| compound | symmetry | case | experiment | method | electronic permittivity |
|---|---|---|---|---|---|
| YAlO3 perovskite | - | - | electronic permittivity = 3.7 (orthorhombic distorted perovskite (Pbnm), single crystal, along c, 300 K, spectroscopic ellipsometry) | B3LYP | 3.67 |
| wurtzite ZnS | - | - | ZnS (zinc blende, F-43m): electronic permittivity = 5.1 | RPBE | 5.72 |
| monoclinic NdPO4 | - | r2SCAN-D4 optimized structure | - | r2SCAN meta-GGA | 3.32 |
| cubic BaF2 | Fm-3m, cubic | - | electronic permittivity = 2.18 | r2SCAN0 | 2.16 |
| cubic CeO2 | - | - | electronic permittivity = 5.31 (fluorite) | r2SCAN meta-GGA | 7.02 |
| baghdadite (Ca3ZrSi2O9) | - | - | - | GGA-PBE | 3.30 |
| orthorhombic GdAlO3 | - | - | - | GGA-PBE | 4.51 |
| β-CdP2 | P4_32_12, tetragonal | - | CdP2 (tetragonal): electronic permittivity = 7.7 (single crystal, along c, 300 K, infrared reflectivity oscillator fit) | r2SCANh | 8.31 |